Computed values

tetragonal MgTa2O6 (I4_1/amd) by HSE06 hybrid DFT -> theoretical band gap 4.09 eV [measured: MgTa2O6 (P42/mnm): band gap 4.28 eV (absorption edge in optical transmission)]
hexagonal ordered MgSe0.5S0.5 (P6_3/mmc) by evGW0 -> theoretical band gap 4.18 eV